Computed values

formula  symmetry  system  measured  functional  cell volume per atom [Å3/atom]
cubic CaZrO3  Pm-3m  at 3 GPa  CaZrO3 (Pm-3m) at ambient pressure: volume = 12.99 Å³/atom (diffraction)  PET-OMAD-S (machine-learned potential)  13.5
Nb4Zn3Al6Si3  Pmm2  +2% biaxial strain in the (010) plane  -  MACE-MPA-0 (machine-learned potential)  15.3
monoclinic Ge2 Ni1 Pd1  P2₁/m, #11  uniaxial [010] strain of -1.5%  -  DFT-PBEsol  14.5
cubic Ag1 Li2 Sn1  F4̄3m, #216  -  volume = 17.58 Å³/atom (diffraction)  PET-MAD-S 1.6 (machine-learned potential)  17.5